magnesite (MgCO3) [R-3c]
functional: GLLB-SC
computed band gap: 8.51 eV

L12 LaSn₃ [Pm-3m, no. 221]
functional: PET-OMAD-S (machine-learned potential)
shear modulus (Hill average): 16.51 GPa
Young's modulus (Hill average): 45.28 GPa
elastic constant C11: 67.59 GPa
elastic constant C12: 53.94 GPa
elastic constant C44: 29.41 GPa
Poisson's ratio (Hill average): 0.371
measured: Young's modulus = 64 GPa (nanoindentation), C11 = 70.5 GPa (295 K, inelastic neutron scattering), C12 = 42 GPa (295 K, inelastic neutron scattering), C44 = 33.5 GPa (295 K, inelastic neutron scattering)

Ti [Fm-3m], -0.8% biaxial strain in the (111) plane
functional: PBEsol
density of states within about 0.2 eV of the Fermi level: 1.634 states/eV per atom
mean Fermi velocity: 3.591 10⁵ m/s
Drude plasma energy (mean over directions): 6.099 eV
Drude plasma energy (in the basal plane): 6.079 eV
Drude plasma energy (along c): 6.139 eV
resistivity times mean free path, ρλ (mean over directions): 5.192 10⁻¹⁶ Ω m²
measured: unstrained Ti (P63/mmc): plasma energy = 2.52 eV (Drude fit by eye to infrared optical constants)

LiGaO2 [I41/amd]
functional: PBEsol
computed band gap: 3.32 eV
measured: LiGaO2 (orthorhombic, Pna21): band gap = 5.6 eV

rock-salt AgBr [Fm-3m]
functional: PET-OMAD-S (machine-learned potential)
Poisson's ratio (Hill average): 0.413
longitudinal speed of sound in a polycrystal: 3.045 km/s
transverse speed of sound in a polycrystal: 1.172 km/s
elastic Debye temperature: 139.4 K
measured: Poisson's ratio = 0.399, longitudinal speed of sound = 3.06 km/s (low temperature, LA phonon velocity near zone centre), Debye temperature = 150 K

TiWAlC [P63mc]
functional: PET-OMat-S (machine-learned potential)
bulk modulus: 173 GPa

ceria (CeO₂) [Fm-3m, no. 225]
functional: SevenNet-0 (machine-learned potential)
volume: 13.6 Å³/atom
measured: volume = 13.20 Å³/atom (diffraction)

PtAl4 [I4/mmm]
functional: PBE
density of states within about 0.2 eV of the Fermi level: 0.388 states/eV per atom

InAlN₂ [R3m, no. 160], +3% equibiaxial strain in (0001)
functional: PBEsol
longitudinal speed of sound in a polycrystal: 6.660 km/s
transverse speed of sound in a polycrystal: 3.737 km/s
elastic Debye temperature: 520.2 K

pyrite-type MgTe₂
functional: BLYP
volume: 32.1 Å³/atom
measured: volume = 28.89 Å³/atom (diffraction)

Tl [P6₃/mmc, no. 194]
functional: PBE
lowest optical phonon at the zone centre (negative if imaginary): 31.05 cm⁻¹

PtCuAl₃ [P3m1, no. 156]
functional: r2SCAN
volume: 15.4 Å³/atom

KH [Fm-3m]
functional: PBE
bulk modulus: 14 GPa
measured: bulk modulus = 15.6 GPa (powder, high-pressure X-ray diffraction)

HfSiC₂ [R3m, no. 160]
functional: LDA
lowest optical phonon at the zone centre (negative if imaginary): 125.2 cm⁻¹

Ti₂VC₃ [I4/mmm, no. 139]
functional: PBEsol
lattice constant a: 2.997 Å
lattice constant c: 12.68 Å
density: 5.330 g/cm³
mean distance to the nearest neighbour: 2.088 Å

Y2HfB6 [R-3m]
functional: PBEsol
longitudinal speed of sound in a polycrystal: 8.057 km/s
transverse speed of sound in a polycrystal: 5.224 km/s
elastic Debye temperature: 765.8 K